{"compound": "HgAg₂SiTe₄", "space_group": "I4̄2m", "method": "GGA-PBEsol", "elastic constant C44 [GPa]": 21.20, "νH": 0.363, "longitudinal sound velocity vl (polycrystalline) [km/s]": 3.234, "vt (polycrystal) [km/s]": 1.499, "θD from the mean sound velocity [K]": 160.8}
{"compound": "B1 AgBr", "observed": "AgBr (phase not stated): smallest direct gap = 4.44 eV (4.2 K, exciton peak plus binding energy, optical absorption)", "method": "GGA-PBEsol", "computed minimum direct band gap [eV]": 2.577}
{"compound": "BiTeCl", "space_group": "P63mc", "observed": "BiTeCl (P63mc): electron mass = 0.191 m_e (doped, in the basal plane, Shubnikov-de Haas oscillations)", "method": "rVV10", "electron effective mass m* [m_0]": 0.20}
{"compound": "TiSrO₃", "space_group": "P6₃/mmc", "observed": "TiSrO3 (Pm-3m): smallest direct gap = 3.74 eV (photoelectrolysis quantum efficiency)", "method": "AM05", "computed minimum direct band gap [eV]": 1.778}
{"compound": "Ni₅Ti₃", "space_group": "Im3̄m", "method": "GGA-PBEsol", "formation energy per atom [eV per atom]": -0.32}
{"compound": "wurtzite GaAs", "system": "+6.75% shear deformation between [112̄0] and [11̄00]", "observed": "unstrained GaAs (cubic, F-43m): band gap = 1.42 eV (direct)", "method": "rSCAN", "computed minimum direct band gap [eV]": 0.638}
{"compound": "Nb₃Si", "space_group": "P4₂/n", "system": "keeping the Zr₃Si lattice", "method": "r²SCAN", "electronic density of states near the Fermi level (within about 0.4 eV) [states/eV per atom]": 0.806}
{"compound": "SnZrBa₂O₆", "space_group": "P4/mmm", "system": "[001] axis strained uniaxially by -3%", "method": "GGA-PBEsol", "electron effective mass m* [m_0]": 0.32}
{"compound": "Nb₄C₃N", "space_group": "Pm3̄m", "method": "DFT-LDA", "volume [Å³ per atom]": 10.8}
{"compound": "CdSnBr4", "space_group": "P4/nmm", "method": "HSE06@PBE", "computed minimum direct band gap [eV]": 1.372}
{"compound": "ordered Ta₀.₅Nb₀.₅C", "space_group": "Pmm2", "method": "GGA-PBEsol", "min. optical phonon freq. at Γ (imag. as negative) [1/cm]": 110.4}
{"compound": "NbTiSr₂O₆", "space_group": "P4/mmm", "system": "(001) plane strained biaxially by +1.5%, remaining dimensions unchanged", "method": "GGA-PBEsol", "electronic density of states near the Fermi level (within about 0.2 eV) [states/eV per atom]": 0.205, "total energy per atom referenced to zero strain [meV per atom]": 7.274, "average in-plane stress (σxx + σyy)/2 (tensile > 0) [GPa]": 6.343}
{"compound": "Au₃Co₃Ru₂", "space_group": "P4mm", "system": "[100] axis strained uniaxially by +1%", "method": "GGA-PBEsol", "magnetization M [Bohr magnetons per atom]": 0.92}
{"compound": "NiAs-type CoS", "space_group": "P6₃/mmc", "method": "DFT-LDA", "electronic density of states near the Fermi level (within about 0.2 eV) [states/eV per atom]": 0.767, "mean carrier speed at the Fermi energy [10⁵ m/s]": 3.107}
{"compound": "AlIn₃Sc₂N₆", "space_group": "Pm", "method": "SevenNet-l3i5 (machine-learned potential)", "bulk elastic modulus [GPa]": 178}
{"compound": "ZnSnSi₂O₆", "space_group": "C2/c", "method": "SevenNet-0 (machine-learned potential)", "volume [Å³ per atom]": 13.9}